Simulation summary

Ge2Si (space group C2/m, #12) | PET-OMat-S (machine-learned potential) | volume: 22.5 A^3/atom
GaBP2 (space group Pmc2_1, #26) | r²SCAN | volume: 15.6 A^3/atom
γ-stannous fluoride (space group P4_12_12, #92) | SevenNet-l3i5 (machine-learned potential) | volume: 19.1 A^3/atom [measured: SnF2 (P212121): volume = 18.11 Å³/atom (diffraction)]
L12 MnPt3 (space group Pm-3m, #221) | GGA-PBEsol | volume: 14.5 A^3/atom [measured: volume = 14.83 Å³/atom (diffraction)]
ordered Sn0.5Ge0.5Se (space group P4/mmm, #123) | LDA | volume: 23.3 A^3/atom
Co3Ge2 (space group P-6m2) | GGA-PBEsol | volume: 12.5 A^3/atom
HgSiCSe (space group R3m, #160) | PBE+D3(BJ) | volume: 20.0 A^3/atom
Na2VBiO6 (space group R3) | PET-MAD-S 1.6 (machine-learned potential) | volume: 12.7 A^3/atom
SrLi3 (space group Fm-3m, #225) | PET-OMAD-S (machine-learned potential) | volume: 29.1 A^3/atom
MgSnAs2 (space group R3m, #160) | GGA-PBE | volume: 28.6 A^3/atom
MgSn5O6 (space group Pmm2, #25) | MACE-MPA-0+D3(BJ) (machine-learned potential) | volume: 17.9 A^3/atom
Si3Ge2C3 (space group Cmm2, #35) | GFN1-xTB (tight binding) | volume: 14.3 A^3/atom
SnGeSb2TeSe4 (space group Cm, #8) | GGA-PBE | volume: 29.6 A^3/atom
rock-salt yttrium bismuthide | PET-OMat-S (machine-learned potential) | volume: 31.9 A^3/atom
ordered W0.75Mo0.25STe0.75Se0.25 (space group Pm, #6) | r2SCAN+D3(BJ) | volume: 21.1 A^3/atom
cubic strontium disilicide | GGA-PBEsol | volume: 22.7 A^3/atom [measured: volume = 23.04 Å³/atom (diffraction)]
trigonal BaSi2 (space group P-3m1) | r²SCAN | volume: 25.6 A^3/atom [measured: volume = 25.20 Å³/atom (diffraction)]
ordered Ba0.5Ca0.5Hf0.25Ti0.75O3 (space group P-4, #81) | MACE-MPA-0 (machine-learned potential) | volume: 12.8 A^3/atom
ordered Ge0.5Si0.5O2 (space group P2_1/c, #14) | GGA-PBE | volume: 8.9 A^3/atom
ordered AlTa0.5Nb0.5O4 (space group Cmmm, #65) | MACE-MPA-0 (machine-learned potential) | volume: 10.7 A^3/atom
ordered Hg0.75Zn0.25Se0.5Te0.25S0.25 (space group Pm, #6) | LDA | volume: 27.0 A^3/atom
NaCrSSe (space group R3m) | GGA-PBE | volume: 19.6 A^3/atom
molybdenum disilicide (space group Fmmm, #69) | PET-OMAD-S (machine-learned potential) | volume: 13.3 A^3/atom [measured: MoSi2 (I4/mmm): volume = 13.42 Å³/atom (diffraction)]
Sc3BiO6 (space group R3, #146) | GGA-PBEsol | volume: 12.5 A^3/atom
ordered Hf0.25Ti0.75 (space group Imm2, #44) | r²SCAN | volume: 18.6 A^3/atom
ordered CdS0.6Se0.4 (space group R-3m, #166) | MACE-MPA-0 (machine-learned potential) | volume: 22.0 A^3/atom
MgZn (space group Pmma) | r²SCAN | volume: 17.3 A^3/atom
TiMo3N2 (space group Imm2, #44) | r²SCAN | volume: 11.9 A^3/atom
ordered Mg0.5Zn0.5O (space group C2/m, #12) | rigid-ion Morse (force field) | volume: 9.3 A^3/atom
AgCu2Sn (space group P21/m) | revPBE | volume: 16.8 A^3/atom
GaHfP2F (space group Amm2, #38) | r2SCAN+D3(BJ) | volume: 18.7 A^3/atom
ThWB4 (space group Cmmm, #65) | GGA-PBEsol | volume: 11.1 A^3/atom